DFT results

Crystal & Space group & observed & Method & Volume [Å³ per atom] \\
\hline
monoclinic Ta$_{3}$SCl$_{7}$ & Cm & - & r²SCAN+rVV10 & 21.9 \\
orthorhombic IrCu$_{2}$Zn$_{8}$ & Immm & - & r2SCAN meta-GGA & 13.7 \\
Mn3TiSe6 & R3 & - & r2SCAN meta-GGA & 21.4 \\
monoclinic LaAg$_{3}$In$_{2}$ & C2/m & - & r2SCAN meta-GGA & 22.6 \\
tetragonal MoNi$_{6}$Al & P4/mmm & - & r2SCAN meta-GGA & 11.3 \\
orthorhombic Zr$_{2}$PtAl & Amm2 & - & r2SCAN meta-GGA & 19.4 \\
triclinic C$_{14}$H$_{40}$N$_{12}$O$_{12}$Pt$_{2}$ & P-1 & - & r²SCAN+rVV10 & 8.3 \\
tetragonal Y$_{2}$O$_{2}$IBr & P4mm & - & r²SCAN+rVV10 & 21.9 \\
tetragonal K$_{4}$TcO$_{5}$ & I4 & - & r2SCAN meta-GGA & 17.5 \\
orthorhombic YbZr$_{2}$F$_{11}$ & Ibam & - & r2SCAN meta-GGA & 14.3 \\
orthorhombic Ta$_{3}$WS$_{8}$ & Imm2 & - & r²SCAN+rVV10 & 19.1 \\
tetragonal HfTa$_{4}$Nb$_{5}$ & P4/mmm & - & r2SCAN meta-GGA & 18.4 \\
monoclinic TlMnSbS$_{3}$ & P2$_{1}$/m & - & r²SCAN+rVV10 & 26.5 \\
trigonal YAgAu$_{2}$Ga$_{2}$ & P-3m1 & - & r2SCAN meta-GGA & 19.1 \\
trigonal LiPaPd$_{2}$As$_{2}$ & P-3m1 & - & r2SCAN meta-GGA & 17.2 \\
hexagonal La$_{2}$Ni$_{2}$Te & P-6m2 & - & r²SCAN+rVV10 & 24.9 \\
tetragonal CaHfZn$_{2}$ & P4/mmm & - & r2SCAN meta-GGA & 20.4 \\
Tl2Sc2USe6 & C2/m & - & r²SCAN+rVV10 & 28.8 \\
eta6-Cu5Sn4 & C2 & - & r2SCAN meta-GGA & 17.5 \\
tetragonal CaAg$_{2}$Si$_{2}$ & P4/nmm & - & r2SCAN meta-GGA & 19.3 \\
trigonal FrRb$_{2}$I$_{3}$ & P-3m1 & - & r²SCAN+rVV10 & 52.1 \\
CsSrHoCl6 & P312 & - & r²SCAN+rVV10 & 36.4 \\
rhombohedral Sr$_{2}$Au$_{3}$ & R-3m & - & r2SCAN meta-GGA & 28.3 \\
BaCaMg10 & Pmmm & - & r2SCAN meta-GGA & 27.9 \\
trigonal Cs$_{3}$Sn$_{2}$I$_{9}$ & P-3m1 & - & r²SCAN+rVV10 & 43.9 \\
Mg6Pd5Pt & Cmmm & - & r2SCAN meta-GGA & 15.6 \\
AgSnSbSe3 & P21/m & - & r²SCAN+rVV10 & 25.9 \\
orthorhombic NaMoO(P$_{2}$O$_{7}$) & P2$_{1}$2$_{1}$2$_{1}$ & - & r²SCAN+U & 12.9 \\
tetragonal Sr$_{2}$Rh$_{3}$PdBi$_{4}$ & P-4m2 & - & r²SCAN+rVV10 & 24.1 \\
ScRhSi2 & Pnma & volume = 15.06 Å³/atom (diffraction) & r2SCAN meta-GGA & 15.1 \\
orthorhombic Ba$_{2}$AuSi & Cmcm & - & r2SCAN meta-GGA & 35.0 \\
triclinic Bi$_{3}$VO$_{7}$ & P-1 & - & r2SCAN meta-GGA & 15.6 \\